When a neutral hafnium-on-tin antisite (site 2 of 2) in Hf1 O8 Sn3 (Cmmm, #65) (simulation box of 24 atoms) is calculated with DFT (PBE), the calculated widest gap near the Fermi level is 1.962 eV and the calculated gap between filled and empty levels is 1.962 eV.
We ran DFT (PBEsol) on Ba3 Ca1 O12 Zr4 (P-42m, #111) and found that its mean electron effective mass is 0.71 electron masses.
We ran SevenNet-l3i5 (machine-learned potential) on Fe substituting for Ni (next to 3 Au, 1 Cu, 6 Ni and 4 Sn) in Ni4AuCuSn2 (R-3m) (1 in 16) and found that its substitution energy is 0.77 eV.
We ran DFT (PBE) on Nb1 Ti1(100) (Cmmm, #65) (4.9 Å thick film) and found that its density of states within about 0.2 eV of the Fermi level is 1.534 states/eV per atom.
When the (11-20) surface of Al2PAs (R3m) (9.9 Å film) is calculated with HSE06 hybrid DFT, the ionization potential is 5.96 eV.
When body-centered cubic Mo(110) (6.6 Å thick film) is calculated with DFT (PBE), the density of states within about 0.2 eV of the Fermi level is 0.977 states/eV per atom.
We ran r²SCAN+rVV10 on Ge1 Ir1(001) (Pnma, #62) (12.5 Å thick film) (remark: doubtful: the average over energy may be far from the value at the Fermi level itself, and can even change the other way) and found that its density of states within about 0.2 eV of the Fermi level is 0.377 states/eV per atom.
When B31 MnP(001) (11.7 Å thick film) is calculated with rVV10, the work function is 5.12 eV.
When Al2 In1 O6 Sc1 (P2_1/c, #14) is calculated with DFT (PBEsol), the volume is 10.8 Å³ per atom.
We ran revPBE on Pb2AlTaO6 (Fm-3m) and found that its volume is 12.6 Å³ per atom.
We ran HSE06 hybrid DFT on Al1 N1(001) (Fm-3m, #225) (10.1 Å thick film) and found that its calculated smallest direct gap is 4.321 eV. Experimentally, Al1 N1 (F-43m) has a smallest direct gap of 5.93 eV (film, spectroscopic ellipsometry).
When N2 Si1 Zn1 (P3m1, #156) is calculated with DFT-LDA, the lattice constant a is 3.018 Å and the lattice constant c is 5.138 Å.
We ran r2SCAN meta-GGA on Hf4 N5 Zr1(010) (Immm, #71) (6.8 Å thick film) and found that its calculated band gap is 0.00 eV.
When As1 Bi2 Ga3 (Imm2, #44) is calculated with DFT (PBEsol), the calculated band gap is 0.00 eV.
When Al5 Co4 Nb1 Ti2 (Pm, #6) is calculated with optB88-vdW, the density of states within about 0.4 eV of the Fermi level is 0.798 states/eV per atom.
When a cobalt substitutional in Cu (Fm-3m, #225) (site fraction 1/27) is calculated with optB88-vdW, the density of states within about 0.4 eV of the Fermi level is 0.374 states/eV per atom, the net spin moment of the cell is 0.007 μB and the largest spin moment on one atom is 0.007 μB.
We ran LAK on TaCo2Al (P4/mmm) and found that its density of states within about 0.4 eV of the Fermi level is 0.600 states/eV per atom.
When a nanosheet of Cl1 Y1 is calculated with r2SCAN meta-GGA (remark: doubtful), the density of states within about 0.4 eV of the Fermi level is 1.062 states/eV per atom.
When a titanium atom occupying an yttrium lattice site (site 4 of 4) in Al1 N4 Sc1 Y2 (R3m, #160) (with 8.33% titanium) is calculated with DFT (PBE), the lattice constant a is 3.255 Å, the lattice constant c is 63.35 Å, the mean distance from the doped site to its 6 nearest neighbours is 2.210 Å and the change in volume per atom is -1.990 %.
We ran r2SCAN meta-GGA on the (10-10) surface of CsCdBr3 (P63/mmc) (6.6 Å film) and found that its mean distance to the nearest neighbour is 2.958 Å, its distance between the film's outermost nuclei is 4.365 Å and its shortest distance between two atoms is 2.761 Å.
We ran DFT (PBE) on Y2BiO2 (I4/mmm) and found that its formation energy is -2.69 eV per atom.
We ran DFT-LDA on Pt1 S4 Sn1 (P2/m, #10) and found that its hole mass (harmonic mean over directions) is 0.461 m_e.
We ran DFT (PBE) on B1 Co2(101) (I4/mcm, #140) (7.9 Å thick film) and found that its work function is 4.43 eV.
We ran DFT (PBE) on N3 Ti2 Zr1 (Immm, #71) and found that its lattice constant a is 3.091 Å, its lattice constant b is 4.395 Å, its lattice constant c is 9.282 Å, its density is 6.032 g/cm³, its mean distance to the nearest neighbour is 2.142 Å and its shortest distance between two atoms is 2.114 Å.
We ran SevenNet-0 (machine-learned potential) on Al2 Co1 Ni2 Ti1 (P3m1, #156) (remark: without LO-TO splitting) and found that its highest zone-center phonon frequency is 311 cm⁻¹.
We ran DFT (PBEsol) on a (110) slab of Al2 Cu1 Ir1 (roughly 8 angstroms thick) and found that its calculated band gap is 0.00 eV.
When Ag1 Hf1 Rb1 Te3(010) (P2_1/m, #11) (4.2 Å thick film) is calculated with HSEsol, the calculated smallest direct gap is 2.234 eV.
When Al2 Ga1 N1 P2(100) (Imm2, #44) (7.2 Å thick film) is calculated with DFT-LDA, the ionization potential is 5.41 eV.
When Si2 Ti1 Zr1(010) (Pmc2_1, #26) (15.4 Å thick film) is calculated with DFT (PBEsol), the density of states within about 0.2 eV of the Fermi level is 0.630 states/eV per atom.
When a neutral interstitial nitrogen atom in Mn1 Se1 (C2/m, #12) (+2% biaxial strain in the (11-20) plane, 36-atom supercell) is calculated with HSE06 hybrid DFT (remark: doubtful), the net spin moment of the cell is 0.500 μB and the largest spin moment on one atom is 4.416 μB.
We ran DFT (PBEsol) on Co1 Mn1 Si1(001) (Pnma, #62) (10.2 Å thick film) and found that its mean distance to the nearest neighbour is 2.296 Å, its distance between the film's outermost nuclei is 8.976 Å and its shortest distance between two atoms is 2.206 Å.
When Al1 As2 Ga2 Sb1(100) (Imm2, #44) (6.2 Å thick film) is calculated with DFT (PBEsol), the calculated band gap is 0.00 eV.